First-principles data

compound; space group; system; functional; remark; result; lab value
2H-AgGaO₂; P6₃/mmc, No. 194; -; MACE-MPA-0 (machine-learned potential); -; average volume per atom 12.6 Å³/atom; AgGaO2 (Pna21): volume = 13.59 Å³/atom (293 K, diffraction)
Co₃Nb₄Pt₃Ru₂; R3̄m, No. 166; 2:2 superlattice; DFT (PBEsol); -; magnetic moment per atom 0.09 μB per atom; -
ordered AlAs₀.₅P₀.₅; P6̄m2, No. 187; 1:1 superlattice; OFR2; -; near-Fermi-level density of states (DOS, window half-width ≈ 0.4 eV) 0.214 states/eV per atom; -
CoIr₄NiSi₄; P3̄m1, No. 164; 1:1 superlattice; r2SCAN+rVV10; -; E_f -0.58 eV per atom; -
ordered Zn₀.₅Cd₀.₅Se₀.₂₅Te₀.₇₅; R3m, No. 160; 2:2 superlattice; DFT (PBEsol); -; "harmonic mean of the directional hole effective masses 0.175 m0; Voigt–Reuss–Hill shear modulus 18.02 GPa; Young's modulus E in the Hill approximation 48.06 GPa; c11 76.10 GPa; c12 34.69 GPa; c13 31.34 GPa"; -
ordered Hf₂CrZn₀.₅Cd₀.₅; Pmmm, No. 47; 2:2 superlattice; TM; -; near-Fermi-level density of states (DOS, window half-width ≈ 0.4 eV) 1.044 states/eV per atom; -
ordered NaSrZn₀.₅Hg₀.₅Bi; P4̄m2, No. 115; 1:1 superlattice; hybrid DFT (HSE06); -; average volume per atom 30.6 Å³/atom; -
ordered Mg₀.₅Cd₀.₅Te₀.₅Se₀.₅; P4/mmm, No. 123; 1:1 superlattice; DFT (PBEsol); -; E_f -0.64 eV per atom; -
Co₄CuNiRu₆; P3m1, No. 156; 1:1 superlattice; DFT (r2SCAN); -; magnetic moment per atom 0.67 μB per atom; -
AgLiMgY; F4̄3m, No. 216; 1:1 superlattice; WC; -; near-Fermi-level density of states (DOS, window half-width ≈ 0.4 eV) 0.839 states/eV per atom; -
CoIr₂Ta; Ama2, No. 40; -; PET-OMat-S (machine-learned potential); -; "Voigt–Reuss–Hill shear modulus 140.2 GPa; Young's modulus E in the Hill approximation 359.5 GPa; ω_max(Γ) of the simulation cell 226.6 cm-1; Poisson's ratio from the Hill-averaged bulk and shear moduli 0.282; longitudinal wave velocity of the polycrystalline aggregate 5.038 km s⁻¹; polycrystalline shear wave velocity 2.775 km s⁻¹"; -
GaIrRuTi; R3̄m, No. 166; 4:4 superlattice; vdW-DF2; doubtful: it includes the strain energy of another functional's geometry; E_f -0.48 eV per atom; -